First-principles data

When orthorhombic Zr2TiCu2In3 (Amm2) is calculated with r2SCAN meta-GGA, the V/N is 19 Å^3/atom.
When orthorhombic LaMn2Ge2 (Fmmm) is calculated with PET-OMat-S (machine-learned potential), the V/N is 18 Å^3/atom.
In experiments on unstrained LaCuO3 (R-3c), the volume is 11.54 Å³/atom (diffraction). When LaCuO3 (R-3c) (-1.2% uniaxial strain along [11-20]) is calculated with DFT (PBEsol), the V/N is 11 Å^3/atom.
We ran optB88-vdW on HfTe2 (P-3m1) (at 1 GPa) and found that its V/N is 31 Å^3/atom.
We ran PBEsol+D3 on orthorhombic calcium trisulfide (Aea2) and found that its V/N is 21 Å^3/atom.
We ran PET-OMat-S (machine-learned potential) on tetragonal Hf2MoIn (P4/mmm) and found that its V/N is 20 Å^3/atom.
We ran r2SCAN meta-GGA on LiLa2NbO6 (P21/c) and found that its V/N is 13 Å^3/atom.
When trigonal RuCu2Al3 (P-3m1) is calculated with BLYP, the V/N is 14 Å^3/atom.
When orthorhombic Ag3Au3TaNbS8 (C222) is calculated with DFT (PBEsol), the V/N is 26 Å^3/atom.
In the lab, ZrO2 (P21/c) at ambient pressure shows a volume of 11.72 Å³/atom (diffraction). When anatase-type ZrO2 (I41/amd) (at 8 GPa) is calculated with PET-OMat-S (machine-learned potential), the V/N is 14 Å^3/atom.
As measured, CuAlSe2 (I-42d) at ambient pressure has a volume of 21.54 Å³/atom (diffraction). When monoclinic copper aluminum selenide (Pm) (at 0.5 GPa) is calculated with DFT-LDA, the V/N is 20 Å^3/atom.
We ran DFT-LDA on tetragonal VNb2Pt (P42/mmc) and found that its V/N is 16 Å^3/atom.
We ran DFT (PBEsol) on Y4AsP2Te (Cmmm) and found that its V/N is 24 Å^3/atom.
We ran r²SCAN+rVV10 on LaLuO3 (P63/mmc) and found that its V/N is 16 Å^3/atom.
When monoclinic SbInSe2 (Cm) is calculated with BEEF-vdW, the V/N is 30 Å^3/atom.
We ran r2SCAN meta-GGA on hexagonal Nb4Se3S (P-6m2) (at 5 GPa) and found that its V/N is 17 Å^3/atom.
We ran SevenNet-l3i5 (machine-learned potential) on hexagonal dihafnium sulfide (P63/mmc) (-1.2% uniaxial strain along [11-20]) and found that its V/N is 19 Å^3/atom.
When Be5Se2Te3 (I-4m2) (at 3 GPa) is calculated with GFN1-xTB (tight binding), the V/N is 19 Å^3/atom.
We ran HSE06 hybrid DFT on hexagonal NiCu4In (P6/mmm) and found that its V/N is 13 Å^3/atom.
When TaMo7 (P4/mmm) is calculated with r²SCAN+D3(BJ)+SOC, the V/N is 16 Å^3/atom.
When trigonal Ti3Ta3Al2C4 (P-3m1) is calculated with r2SCAN meta-GGA, the V/N is 13 Å^3/atom.
We ran PET-OMat-S (machine-learned potential) on monoclinic InTaSe4 (P2/c) (-1% uniaxial strain along [100]) and found that its V/N is 25 Å^3/atom.
When orthorhombic TiTaMnRu (Cmm2) is calculated with DFT (PBEsol), the V/N is 14 Å^3/atom.
When unstrained NbS (P63/mmc) is measured, the volume is 15.42 Å³/atom (diffraction). When NiAs-type NbS (P63/mmc) (+3% biaxial strain in the (10-10) plane) is calculated with HISS, the V/N is 16 Å^3/atom.
We ran PET-OMAD-S (machine-learned potential) on triclinic Ge3Se4O2 (P1) (-1.2% biaxial strain in the (010) plane) and found that its V/N is 22 Å^3/atom.
We ran DFT (PBEsol) on Mg6BeSe3Te4 (R3m) and found that its V/N is 29 Å^3/atom.
When trigonal GeSiC (P3m1) is calculated with GFN1-xTB (tight binding), the V/N is 15 Å^3/atom.
We ran HSE06 hybrid DFT on monoclinic In2Al2N3As (Pm) (-1% biaxial strain in the (001) plane) and found that its V/N is 15 Å^3/atom.
We ran r2SCAN meta-GGA on tetragonal CaMo2O4 (I41/amd) (+1.2% uniaxial strain along [100]) and found that its V/N is 12 Å^3/atom.
In the lab, unstrained Ag2ZnSiO4 (Pc) shows a volume of 12.98 Å³/atom (diffraction). We ran HSE06 hybrid DFT on monoclinic Ag2ZnSiO4 (Pc) (-3% biaxial strain in the (001) plane) and found that its V/N is 13 Å^3/atom.
We ran SCAN on cubic RhPt (Pm-3m) and found that its V/N is 14 Å^3/atom.
We ran HSEsol on tetragonal TiZn2Si (P4/mmm) and found that its V/N is 14 Å^3/atom.